Simulation summary

crystal; space group; case; functional; remark; result; experimental value
wurtzite gallium antimonide(11-20); P63mc; t_film = 8.6 Å; revPBE; -; electron affinity χ 3.7 eV; GaSb (F-43m): electron affinity = 4.1 eV
In5NAs4; R3m; -; PBE; -; "a 4.224 Å; lattice constant c 51.94 Å; density ρ 5.511 g/cm³; nearest-neighbor distance averaged over all atoms 2.526 Å; shortest interatomic distance 2.180 Å"; -
CuInSSe; P3m1; (11-20) surface, 4.0 Å film; PBEsol; -; specific surface energy 0.3 J m-2; -
TiSiC2; P3m1; vanadium incorporated on the silicon sublattice (site 2 of 2), with 25% vanadium and +2% equibiaxial strain parallel to (0001) in the ordered crystal's frame; PBEsol; -; "a 3.242 Å; lattice constant c 10.38 Å; average of the 4 shortest interatomic distances from the doping site 1.940 Å; ΔV/V (per-atom volumes) -0.550 %"; -
PbCsBrCl2 perovskite; P4/mmm; -; MACE-MPA-0 (machine-learned potential); -; mean atomic volume 40 Å^3/atom; -
chromium monosilicide (CrSi); P213; (0 0 1) surface plane, t_film = 6.9 Å; PBE; doubtful; vacuum work function 4.3 eV; CrSi (P213): work function = 3.47 eV (298 K)
MoSTe; -; antimony incorporated on the tellurium sublattice in a sheet, 1/12 substitution; LDA; doubtful: it includes the strain energy of another functional's geometry; substitutional energy 0.8 eV; -
ordered PtNiSi0.5Ge1.5; Pm; neutral platinum-site vacancy (next to 4 Ge, 4 Ni and 2 Si), relative to the pure elements, supercell of 32 atoms; r²SCAN; -; formation energy E_f 1.8 eV; -
ordered Si1.5Ge0.5CO2; C2; sheet, 1-layer slab; r2SCAN+D3(BJ); doubtful; electron affinity χ 4.2 eV; -
SnIn(10-10); P63/mmc; t_film = 8.0 Å; PBE; -; vacuum work function 4.1 eV; -
SnGeS2; Cm; -; PBEsol; -; shortest interatomic distance 2.577 Å; -
Ni6As2P; P-6; -; PBEsol; -; "N(E) within ~0.4 eV of E_F 0.567 states/eV per atom; E_mix (ref. Ni2P and Ni2As, both P-62m) 3.814 meV atom⁻¹"; -
GeBiSbSe4; -; Sn substituting for Sb in a sheet, 1 in 4; PBE; doubtful: it includes the strain energy of another functional's geometry; substitutional energy -0.4 eV; -
ordered IrPdGe0.5Si0.5(11-20); P3m1; t_film = 6.2 Å; LDA; doubtful: it includes the strain energy of another functional's geometry; specific surface energy 2.1 J m-2; -
HfO2; P42/nmc; (100) surface, 8.9 Å film; LDA; doubtful: it includes the strain energy of another functional's geometry; specific surface energy 1.9 J m-2; -
titanium (Ti); Fm-3m; (0 0 1) surface plane, t_film = 10.3 Å; PBEsol; -; vacuum work function 4.1 eV; Ti (P63/mmc): work function = 4.33 eV (clean surface in vacuum)
In5BN4P2; P3m1; neutral indium-on-phosphorus antisite (3-fold site), 36-atom supercell; PBEsol; -; "mean radial displacement of the defect's first coordination shell (positive outward) 0.218 Å; largest displacement of a host atom 0.225 Å"; -
Y2Sc2InN5; I4/mmm; (110) surface, 7.1 Å film; PBE; -; specific surface energy 0.9 J m-2; -
Al2NP; R3m; neutral phosphorus-site vacancy, relative to the pure elements, supercell of 28 atoms; PBE; doubtful: it includes the strain energy of another functional's geometry; formation energy E_f 0.6 eV; -
tantalum pentoxide (Ta2O5); Cmmm; (0 1 0) surface plane, t_film = 6.5 Å; WC; -; calculated band gap E_g 1.9 eV; bulk Ta2O5 (phase not stated): band gap = 4.0 eV (approximate)
matlockite-type SrFCl; P4/nmm; S substituting for Cl, 1 in 8; PBEsol; -; "net μ_spin per cell 1 μ_B; maximum site-projected spin moment 0.424 μ_B"; -
gallium niobate (GaNbO4); Cmmm; (0 1 0) surface plane, t_film = 13.4 Å; PBE; -; electron affinity χ 5.3 eV; -
alpha-silicon nitride; P31c; -; HSE06@PBE; -; "calculated maximum gap around the Fermi energy 6.172 eV; calculated occupied-unoccupied gap 6.172 eV"; optical gap = 5.6 eV (powder, diffuse reflectance edge)
NaYF4; R-3m; (11-20) surface, 5.9 Å film; PBE; -; "nearest-neighbor distance averaged over all atoms 2.201 Å; film thickness t from the outermost nuclear positions 5.301 Å; shortest interatomic distance 2.100 Å"; -